[LDA] HgZn2PSb (P4mm), keeping the HgZn2PAs lattice (remark: doubtful): density of states within about 0.2 eV of the Fermi energy = 0.352 states/eV per atom
[PBE] TiWAl6 (P4/mmm), -2.4% biaxial strain in the (001) plane, other dimensions held: average nearest-neighbor distance = 2.636 angstrom, shortest Ti nearest-neighbour distance = 2.636 angstrom, longest Ti bond length in the first coordination shell = 2.810 angstrom
[PBEsol] Ir3AuAlB7 (Pm): density = 11.51 g/cc, average nearest-neighbor distance = 2.004 angstrom, a-axis length = 4.015 angstrom, unit-cell parameter b = 3.177 angstrom, unit cell dimension c = 9.951 angstrom, angle β between the conventional lattice vectors a and c = 94.99 °
[LDA] Cr2As (P4/nmm): volume = 12.3 Å3/atom [lab value: volume 13.64 Å³/atom (diffraction)]
[PW91] SnFCl (P4/nmm): volume = 20.0 Å3/atom [lab value: SnFCl (Pnma): volume 22.59 Å³/atom (diffraction)]
[PBE] LuAlO3 (Cm): enthalpy of formation = -3.27 eV atom⁻¹
[PBEsol] ZrWMo2N4 (P2/m): shortest N nearest-neighbour distance = 2.133 angstrom, longest N bond length in the first coordination shell = 2.255 angstrom
[HSE06] Pb3Hg3Zn2Se8 (Cmm2): calculated electronic band gap = 0.90 eV
[PBE] WVSe2Te2 (P3m1) (remark: doubtful: it includes the strain energy of another functional's geometry): enthalpy of formation = -0.36 eV atom⁻¹
[GW (G0W0@PBE)] cubic SrTiO3 (Pm-3m), +1.5% axial strain in the [111] direction: calculated electronic band gap = 3.13 eV [lab value: unstrained SrTiO3 (Pm-3m): band gap 3.2 eV (powder, photoelectrochemical photocurrent spectrum)]
[SevenNet-0 (machine-learned potential)] Sr2ZrRuO6 (P4/mmm): frequency of the lowest Γ-point optical mode (negative values denote imaginary frequencies) = -145.4 1/cm
[MACE-MPA-0 (machine-learned potential)] CuPt-type GaInAs2 (remark: without LO-TO splitting): highest-frequency Γ mode without LO–TO splitting = 238 1/cm